Simulation summary

Task: estimate the MACE-MPA-0 (machine-learned potential) result for rhombohedral INNi<sub>3</sub>Sn<sub>2</sub> [R3m, #160].
Answer: heat of formation 0.04 eV per atom

Q: What does PET-OMAD-S (machine-learned potential) give for Ga4P3Sb [Amm2]?
A: The cell volume per atom is 22.0 A^3/atom.

Task: estimate the DFT (PBEsol) result for corundum-type Ga<sub>2</sub>O<sub>3</sub> (ε_[0001] = +1%, uniaxial).
Answer: mean transverse normal strain -0.230 %

Task: estimate the SevenNet-l3i5 (machine-learned potential) result for GaIn3Sb4 [Amm2] (+1.2% uniaxial strain along [010]).
Answer: cell volume per atom 35.2 A^3/atom

Task: estimate the r2SCAN meta-GGA result for tetragonal Co<sub>2</sub>Pt<sub>3</sub>Si<sub>10</sub> [I4/mmm, #139] (-1.2% equibiaxial strain in (001)).
Answer: cell volume per atom 14.3 A^3/atom

Q: What does HSE06@PBE give for a sheet of BiSbSeTe<sub>2</sub> (remark: doubtful)?
A: The CBM depth below vacuum is 4.45 eV.

Q: What does LAK give for trigonal Al<sub>4</sub>C<sub>4</sub>Zr [P-3m1, #164]?
A: The D(E) averaged from about 0.4 eV below to about 0.4 eV above E<sub>F</sub> is 0.097 states/eV per atom.

Task: estimate the DFT (PBE) result for trigonal AlN<sub>3</sub>ScY [P3m1, #156] (ε_[1-100] = +0.8%, uniaxial).
Answer: length of lattice vector a 3.226 angstrom, lattice constant c 7.765 angstrom, volumetric mass density 4.841 g/cm³, average distance from each atom to its closest neighbor 2.224 angstrom, shortest Y nearest-neighbour distance 2.360 angstrom and maximum first-shell Y–neighbour separation r<sub>max</sub> 2.372 angstrom

Q: What does DFT-LDA give for trigonal CoRh [P3m1, #156] (remark: not the ground state)?
A: The magnetization M is 0.86 Bohr magnetons per atom.

Task: estimate the HSE06 hybrid DFT result for a sheet of AsBrCd<sub>2</sub> (remark: doubtful).
Answer: CBM depth below vacuum 4.37 eV

Task: estimate the PET-OMat-S (machine-learned potential) result for trigonal Cd<sub>5</sub>S<sub>2</sub>Se<sub>4</sub>Zn [P3m1, #156].
Answer: Hill-averaged shear modulus G<sub>H</sub> 17.33 GPa, E<sub>Hill</sub> 46.47 GPa, single-crystal elastic constant C11 71.31 GPa, single-crystal elastic constant C12 39.00 GPa, single-crystal elastic constant C13 32.95 GPa and single-crystal elastic constant C33 85.14 GPa

Task: estimate the WC result for Ge3SSeTe [P3m1].
Answer: hole conductivity effective mass (directional harmonic mean) 0.134 m₀

Task: estimate the DFT (PBEsol) result for monoclinic C<sub>3</sub>Ta<sub>2</sub>W [C2/m, #12] (10 GPa).
Answer: cell volume per atom 10.4 A^3/atom

Q: What does DFT (PBEsol) give for cubic TeZn [F-43m, #216]?
A: The cell volume per atom is 27.7 A^3/atom.
Measurements on it find a volume of 28.22 Å³/atom (diffraction).

Q: What does DFT (PBE) give for rhombohedral Ni<sub>4</sub>Zn [R-3m, #166] (-2.4% uniaxial deformation along [0001], cell otherwise fixed) (remark: doubtful)?
A: The magnetization M is 0.33 Bohr magnetons per atom.

Task: estimate the HSE06@PBE result for a sheet of SSeW.
Answer: calculated band gap 2.22 eV

Task: estimate the SevenNet-l3i5 (machine-learned potential) result for tetragonal Cd<sub>2</sub>HgSSe<sub>2</sub> [I-4m2, #119].
Answer: single-crystal elastic constant C44 20.04 GPa, ν (Hill average) 0.364, longitudinal sound velocity v<sub>l</sub> (polycrystalline) 3.352 km s⁻¹, polycrystalline transverse sound velocity 1.552 km s⁻¹ and Debye temperature (elastic) 169.4 K

Q: What does rev-vdW-DF2 give for trigonal SSn<sub>6</sub> [P-31c, #163] (-1% equibiaxial strain in (0001))?
A: The length of lattice vector a is 6.208 angstrom, the lattice constant c is 10.91 angstrom, the volumetric mass density is 6.785 g/cm³, the average distance from each atom to its closest neighbor is 2.846 angstrom, the shortest S nearest-neighbour distance is 2.846 angstrom and the maximum first-shell S–neighbour separation r<sub>max</sub> is 2.846 angstrom.

Task: estimate the PET-OMAD-S (machine-learned potential) result for monoclinic Ag<sub>3</sub>Cu<sub>3</sub>Sn<sub>2</sub> [Pm, #6].
Answer: softest optical mode frequency at q = 0 (negative if unstable) 63.49 1/cm

Q: What does DFT (PBE) give for dolomite-type SrB2SnO6 [R-3] (+3% biaxial strain in the (0001) plane)?
A: The cell volume per atom is 12.7 A^3/atom.
When unstrained SrB2SnO6 (R-3) is measured, the volume is 11.82 Å³/atom (diffraction).

Q: What does PET-OMAD-S (machine-learned potential) give for 3C-CSi (+2.25% equibiaxial strain in (110))?
A: The cell volume per atom is 10.7 A^3/atom.
Experiment gives unstrained CSi (F-43m) a volume of 10.35 Å³/atom (diffraction).

Q: What does DFT (PBEsol) give for KH2N [I-4] (at 2 GPa)?
A: The electron band mass is 0.53 m₀.

Task: estimate the PET-MAD-S 1.6 (machine-learned potential) result for tetragonal CuS [P4<sub>2</sub>/mmc, #131] (+1% equibiaxial strain in (001)).
Answer: E<sub>strained</sub> − E<sub>unstrained</sub> 1.185 meV/atom and mean in-plane stress σ<sub>∥</sub> (positive = tensile) 1.028 GPa

Task: estimate the r2SCAN+D3(BJ) result for monoclinic Cl<sub>5</sub>Nb [P2<sub>1</sub>/c, #14] (remark: without LO-TO splitting).
Answer: highest Γ-point phonon frequency 446 1/cm

Q: What does DFT (PBEsol) give for GaAlCO [P3m1] (+1.2% uniaxial strain along [0001])?
A: The mean transverse normal strain is -0.254 %.

Q: What does MACE-MPA-0 (machine-learned potential) give for zinc-blende GeSi (+1% equibiaxial strain in (001), other strain components zero)?
A: The softest optical mode frequency at q = 0 (negative if unstable) is 303.2 1/cm.

Task: estimate the MS2 result for CuPt-ordered InAlP2 [R3m] (at 2 GPa).
Answer: calculated band gap 1.61 eV
Experimentally, In0.5Al0.5P (zincblende random alloy, F-43m) has a smallest direct gap of 2.6 eV (film, low-temperature optical absorption).

Q: What does DFT (PBEsol) give for rhombohedral LiSbSe<sub>2</sub> [R-3m, #166] (remark: without LO-TO splitting)?
A: The highest Γ-point phonon frequency is 246 1/cm.

Q: What does DFT (PBE) give for cubic HgFeAl4Se8 [F-43m, cubic] (in the unit cell of HgFeAl4S8)?
A: The D(E) averaged from about 0.4 eV below to about 0.4 eV above E<sub>F</sub> is 0.209 states/eV per atom, the near-E<sub>F</sub> spin polarization is -74.52 % and the maximum site-projected spin moment is 3.212 μB.

Q: What does r2SCAN meta-GGA give for LiAlMn4Se8 [F-43m] (remark: not the ground state)?
A: The heat of formation is -0.87 eV per atom.

Task: estimate the DFT (PBEsol) result for monoclinic AlGeO<sub>6</sub>Si [P2, #3] (lattice fixed to that of GaGeSiO<sub>6</sub>).
Answer: D(E) averaged from about 0.2 eV below to about 0.2 eV above E<sub>F</sub> 0.752 states/eV per atom

Q: What does HSE06@PBE give for orthorhombic Hf<sub>2</sub>O<sub>6</sub>Zr [C222, #21]?
A: The calculated minimum direct band gap is 6.154 eV.